DFT results

Calculations on silver gallium oxide in I4̄2d (+1.2% uniaxial strain along [110]) with r2SCAN meta-GGA yield an average volume per atom of 13.5 Å3/atom. In the lab, unstrained AgGaO2 (Pna21) shows a volume of 13.59 Å³/atom (293 K, diffraction).
With r2SCAN+D4, we obtain for SrMgC2O6 in R-3 an average volume per atom of 11.4 Å3/atom.
Calculations on ordered LiBa₀.₂₅Sr₀.₇₅P in C2/m with PET-OMAD-S (machine-learned potential) yield an average volume per atom of 22.4 Å3/atom.
Calculations on bismuth oxyselenide in I4/mmm with MACE-MPA-0 (machine-learned potential) yield an average volume per atom of 19.1 Å3/atom. As measured, Bi2O2Se (I4/mmm) has a volume of 18.49 Å³/atom (diffraction).
Calculations on Mg₂Y₃Ag in P4/mmm with PET-OMat-S (machine-learned potential) yield an average volume per atom of 26.2 Å3/atom.
With r2SCAN meta-GGA, we obtain for Fr₂RhF₅ in P4/mmm an average volume per atom of 23.2 Å3/atom.
With HSE06 hybrid DFT, we obtain for TaGeSi in Cmmm an average volume per atom of 15.3 Å3/atom.
With HSE03, we obtain for Ni₆In₅Sn in R32 an average volume per atom of 17.3 Å3/atom.
Calculations on tetragonal barium peroxide in I4/mmm (+0.75% uniaxial strain along [001]) with r2SCAN+D3(BJ)-ATM yield an average volume per atom of 16.5 Å3/atom. Experimentally, unstrained BaO2 (I4/mmm) has a volume of 16.33 Å³/atom (diffraction).
Calculations on Sr₂PbGeO₄ in Pmm2 with GGA-PBEsol yield an average volume per atom of 20.0 Å3/atom.
With PET-OMat-S (machine-learned potential), we obtain for Be2Si2P3Sb in C2 an average volume per atom of 18.6 Å3/atom.
With SCAN+rVV10, we obtain for Mg₆In₂N in Fm3̄m an average volume per atom of 18.8 Å3/atom.